First-principles data

Formula; Symmetry; System; Theory; Remark; Result; measured
FeSi-type RuSi; -; Mo interstitial (Mo_i); r²SCAN; -; "closest molybdenum–silicon distance, charge state +3 2.26 Å; closest molybdenum–silicon distance, charge state +2 2.26 Å"; -
Mo substituting for Si at the coincidence interface of tetragonal MoSi2(110) with Ru(0001); -; one antisite per 1.24 nm² of interface, 7:19 surface-cell match, rotation angle 4.2°, Ru under 1.6% and 1.3% in-plane strain; GGA-PBEsol; "the same calculation in r2SCAN missed its lab check; an idealized interface, with no sites tried inside the Ru; the conductor would break within itself first"; change in work of separation per antisite atom from the Rice–Wang model, antisite on the MoSi2 fracture surface, negative for embrittlement -0.16 eV; -
amorphous SiO2 with 4.1 OH per nm²; -; "reaction O-H* + AlMe2(OiPr) → O-AlMe(OiPr)* + CH4 (AlMe2(OiPr) = isopropoxodimethylaluminium) at a full inhibitor layer of acetic acid (bound by AcOH + OH* → C2H3O2* + H2O; 3.4 per nm²), 1.45 nm² cell"; optB88-vdW//r2SCAN+rVV10; "not checked against measurements; an unconfirmed saddle; one patch of a glass that a learned potential made; the slab has a lower form"; "saddle-point energy relative to the isolated reactants -0.33 eV; reaction barrier from the adsorbed state 1.20 eV; increase in TS energy caused by the inhibitor, relative to the uninhibited surface, each at its best site 0.81 eV"; -
amorphous Ta2O5 with 4.7 OH per nm²; -; "reaction [C4H9S]* + HfCl4 → Cl* + [C4H9S]HfCl3* at a full inhibitor layer of butanethiol (bound by BuSH + OH* → C4H9S* + H2O; 3.1 per nm²), less one molecule per cell,, 1.27 nm² cell"; r2SCAN+rVV10; "an unconfirmed saddle; one patch of a glass that a learned potential made; the slab has a lower form"; "Bader charge on the reacting Ta atom in the transition state 2.86 e; Bader charge on the reacting S atom in the transition state -0.58 e; Bader charge on the reacting Hf atom in the transition state 2.46 e; Bader charge on the reacting Cl atom in the transition state -0.62 e"; -
Si; -; In-Fe pair (In_Si–Fe_i), charge +1, spin 2, about Cs symmetry, nucleus: Si with 4 Si at 2.34 to 2.35 Å, 4.83 Å from the atom with the most spin; HSE; the isotropic part lacks core polarization; "eigenvalue of A(²⁹Si) closest to zero -2.27 MHz; middle principal silicon-29 HFC value by magnitude -2.27 MHz; ²⁹Si principal hyperfine coupling constant of largest magnitude -5.12 MHz"; -
amorphous oxide with a metal composition of In:Ga:Zn = 2:2:1; -; O atom (neighbours Zn at 1.99 Å (which has 4 O), In at 2.12 Å (5 O), In at 2.21 Å (5 O), In at 2.25 Å (6 O)), no defects, quench #5; r²SCAN; "not checked against measurements; a learned potential made the glass"; ΔEB(O 1s, initial state) with respect to the pristine-film O average 0.14 eV; -
CH/Al3Ta(110) adlayer system with Al termination; -; in-plane cell area 1.4 nm²; rev-vdW-DF2; the surface itself rearranges; "Φ at 8.6 adsorbates per nm² 3.76 eV; Φ at 9.3 adsorbates per nm² 4.13 eV; Φ at 10.0 adsorbates per nm² 4.20 eV; layer-averaged Bader charge of the adsorbates at a surface density of 10.0 nm⁻² -1.96 e"; -
otherwise H-covered Ge(110); -; reaction Si4H10(g) → Si2H5* + Si2H5* (dissociative adsorption) at two bonded surface atoms (bare Ge and bare Ge), 1.36 nm² cell; RPBE//r2SCAN+rVV10; not checked against measurements; "ΔE_ads before reaction (negative if bound) 0.40 eV; E_rxn (product vs. separated reactants) -0.45 eV"; -
a-InGaZnO4 functionalized with OH at 6.9 groups/nm²; -; "N atom (in H8NSi3; bonded to 3 Si) of reacted trisilylamine (split into H8NSi3 (on O) and H (on Ga)), adsorbate coverage of 0.86 per nm²"; r2SCAN+rVV10; "one small patch, and a learned potential made the glass; the surface is metastable, as it has a lower form; other products may be lower"; "minimum N–Si bond length 1.73 Å; longest N–Si bond length 1.74 Å; vertical distance above the highest heavy atom of the adsorbate-free surface 1.7 Å"; -
bare bixbyite In2O3(111); -; reaction In* + 3 CF3COOH(g) → In vacancy holding 3 H + In(CF3COO)3(g) at a top In atom (originally bonded to 5 O), 1.78 nm² cell; HSE06-D3(BJ)//r2SCAN+rVV10; r2SCAN+rVV10 missed its lab check on which materials etch; overall ΔE per removed atom -0.60 eV; -
a-In-Zn-O (cation ratio In:Zn = 2:1); -; "In atom (bonded to 6 O; 3.94 Å from the defect) at interstitial H (charge +1; as a hydroxyl; nearest metals In at 2.6 Å, Zn at 2.6 Å, In at 2.7 Å, In at 3.1 Å and In at 3.2 Å)"; r²SCAN; "not checked against measurements; a learned potential made the glass; includes a lasting rearrangement of the glass; without the cell's charged background, about 0.2 eV higher per unit of positive charge; with the core hole its sign may differ"; "ΔEB(In 1s, initial state) with respect to the pristine-film In average 0.55 eV; change in the atom's initial-state In 1s binding energy on introducing the defect 0.10 eV"; -
Mg and Hf co-doped wurtzite AlN (8.33% and 8.33% of cation sites, respectively); -; (0001) film, 0% epitaxial strain, one Al40Mg4Hf4N48 SQS supercell; r2SCAN+rVV10; -; "cell volume per cation 21.77 Å3; c/a axial ratio 1.576; ū (cell-averaged internal parameter) 0.3864; average biaxial film stress σf (compressive negative) 0.0 GPa"; -
HfO2; Pca21; substitutional Ru impurity at the Hf site (RuHf); r²SCAN; -; "closest ruthenium–oxygen distance, charge state +4 1.76 Å; off-center distance of the Ru dopant, charge state +4 0.30 Å; closest ruthenium–oxygen distance, charge state +3 1.79 Å; off-center distance of the Ru dopant, charge state +3 0.08 Å; closest ruthenium–oxygen distance, charge state +2 1.86 Å; off-center distance of the Ru dopant, charge state +2 0.06 Å"; -
reaction Cu(P(CH3)3)(Cp)* → Cu(P(CH3)3)* + (Cp)* on Al-terminated θ-CuAl2(001); -; -; r2SCAN+rVV10//rev-vdW-DF2; "the same calculation in rev-vdW-DF2 missed its lab check; the saddle has no imaginary mode on a rigid slab"; "forward barrier Ea,fwd, referenced to the adsorbed reactant 0.06 eV; transition-state energy relative to the gas-phase reactant -1.72 eV"; -
amorphous oxide with a metal composition of In:Ga:Zn = 3:1:2; -; "O atom (bonded to 2 In and 1 Ga; to 2 In, 1 Ga and 1 Zn without the defect; 2.36 Å from the defect) at an O vacancy (charge 0; the missing O was bonded to 2 In and 1 Ga; nearest metals In at 1.7 Å, In at 1.9 Å, Ga at 2.3 Å, In at 3.3 Å and In at 3.7 Å)"; r²SCAN; "such values missed their lab check; a learned potential made the glass; it may ionize in a larger cell"; "¹⁷O C_Q -2.66 MHz; EFG tensor asymmetry 0.71"; -
Si(nPr)(OMe)3 adsorbed on bare Cu2O(111); -; coverage 0.81 per nm², intact; RPBE-D3//r2SCAN+rVV10; not checked against measurements; E_ads (negative for stable adsorption) -1.87 eV; -
a-In-Ga-O (cation ratio In:Ga = 1:1); -; "O atom (neighbours Ga at 2.02 Å (which has 5 O), In at 2.17 Å (5 O), In at 2.19 Å (6 O), Ga at 2.27 Å (4 O); 2.37 Å from the defect) at an O vacancy (charge 0; the missing O was bonded to 3 In and 1 Ga; nearest metals Ga at 1.8 Å, In at 1.8 Å, In at 2.2 Å, In at 2.5 Å and Ga at 3.3 Å)"; r²SCAN; "such values missed their lab check; a learned potential made the glass"; "¹⁷O C_Q 2.30 MHz; EFG tensor asymmetry 0.85"; -
HCOOH(ads) → COOH(ads) + H(ads) on the Ru(0001) surface; -; -; RPBE//rev-vdW-DF2; not checked against measurements; reaction energy for separately adsorbed reactants and products -0.55 eV; -
Ir; Fm-3m; free-standing (100) slab, 1.16 nm thick,, 6 monolayers, 300 K, transport along [001]; PBEsol + non-self-consistent spin-orbit coupling on rescaled r2SCAN geometries; not checked against measurements; "G_ball/W (ΔEF = -0.2 eV) 22.8 G₀/nm; G_ball/W (ΔEF = -0.1 eV) 22.5 G₀/nm; G_ball/W (ΔEF = +0.1 eV) 22.6 G₀/nm; G_ball/W (ΔEF = +0.2 eV) 22.2 G₀/nm"; -
pristine TiN(100); -; "surface Ti atom (bonded to 5 N, and to O of the adsorbate; level with the adsorbate-free surface's top heavy atom; one of 3 alike) beside reacted MeSO3H (split into CH3O2S (on Ti) and OH (on Ti)), adsorbate coverage of 0.86 per nm²"; r2SCAN ΔSCF on r2SCAN+rVV10 geometries; "its lab check passed, but had no case like this; its calibration, in a metal, may not carry over; other products may be lower"; binding energy Eb of the titanium 2p3/2 level with respect to the Fermi energy after calibration to one experimental line 455.16 eV; -
a-In-Zn-O (cation ratio In:Zn = 1:3); -; O atom (bonded to 2 In and 2 Zn at 2.07 to 2.24 Å), no defects, quench #2; HSE06 on r2SCAN geometries; "such values missed their lab check; a learned potential made the glass"; ¹⁷O C_Q -2.14 MHz; -
gas-phase dissociative electron attachment e⁻ + Zn(OH)(Me-amd) → Zn(Me-amd) + OH⁻; -; Me-amd: N,N'-dimethylacetamidinato; PBE0-D3(BJ)//ωB97X-D3(BJ); not checked against measurements; minimum energy thermochemically required for the reaction at 0 K 2.53 eV; -
4H-CSi; -; substitutional I impurity at the C site (IC), substitutional site 2b, coordination number 4 with Si ligands, mean bond length at the site 1.88 Å; DD-RSH-CAM; -; "triple donor level (3+/2+) above Ev 1.86 eV; triple donor level (3+/2+) below Ec 1.48 eV; acceptor level (0/-) above Ev 2.89 eV; acceptor level (0/-) below Ec 0.45 eV"; -
YMgTl; P-62m; -; r²SCAN; -; "unit-cell parameter a 7.543 Å; c 4.627 Å"; a = 7.505, c = 4.598 Å (diffraction)